- (10-10)-oriented wurtzite InAs surface, 7.4 Å thick film: r2SCAN+rVV10 (remark: doubtful: it includes the strain energy of another functional's geometry) surface energy 0.59 J m⁻²; vs experiment: InAs (F-43m): surface energy = 0.43 J/m² (single crystal, (110) face, indentation)
- InGa2Al3Sb6 (space group C2): PET-OMAD-S+D3(BJ) (machine-learned potential) mean atomic volume 28.7 Å^3/atom
- (110)-oriented zinc-blende TlBi surface, 4.8 Å thick film: PET-OMat-S (machine-learned potential) surface energy 0.15 J m⁻²
- AlBP2 (space group P-4m2, #115): PBEsol unit-cell edge length a 3.469 Å, lattice parameter c 5.219 Å, crystal density 2.637 g/cm3, ⟨dNN⟩ 2.110 Å, average distance from P to its 4 nearest neighbors 2.178 Å
- In2AlAs2Sb (space group Imm2), (010) surface, 8.6 Å film: HSE06 calculated Eg (direct) 1.419 eV
- WHfMo2S5Se3 (space group Pm): optB88-vdW formation enthalpy -1.01 eV per atom
- (11-20)-oriented LaYO3 surface (space group P3m1, #156), 7.6 Å thick film: PBE ⟨dNN⟩ 2.221 Å, film thickness t from the outermost nuclear positions 5.970 Å, shortest interatomic contact 2.148 Å
- Ga2NP (space group R3m), (11-20) surface, 7.1 Å film: PBE ⟨dNN⟩ 2.030 Å, film thickness t from the outermost nuclear positions 6.390 Å, shortest interatomic contact 1.893 Å
- MoWIr2O8 (space group P-1): PBEsol formation enthalpy -1.42 eV per atom
- Cs4IrCuC4 (space group P-3m1, #164): PBEsol (remark: doubtful) electron effective mass 0.33 mₑ
- ScTaO4 (space group Pc, #7), neutral tantalum vacancy (V_Ta), 24 atoms per supercell, pure elements as reference: PBEsol defect formation energy 14.11 eV
- TiIrSi (space group Pnma, #62): PBEsol (remark: doubtful: the average over energy may be far from the value at the Fermi level itself, and can even change the other way) density of states within about 0.4 eV of the Fermi energy 0.641 states/eV per atom
- β-MoSi2 (space group P6222, #180): PBE (remark: doubtful: it includes the strain energy of another functional's geometry) formation enthalpy -0.46 eV per atom; vs experiment: MoSi2 (I4/mmm): formation enthalpy = -132 kJ/mol, or -0.455 eV/atom (298 K, Knudsen effusion)
- SiGe (space group P3m1), Sb substituting for Ge (site 5 of 6), 1 in 18: PBEsol substitution energy 0.93 eV
- Al, (311) film, about 11 Å thick, with In for the outermost Al: MS2 (remark: doubtful) WF 4.03 eV
- (100)-oriented D022 VAl3 surface, 5.7 Å thick film: PBE ⟨dNN⟩ 2.665 Å, film thickness t from the outermost nuclear positions 3.911 Å, shortest interatomic contact 2.591 Å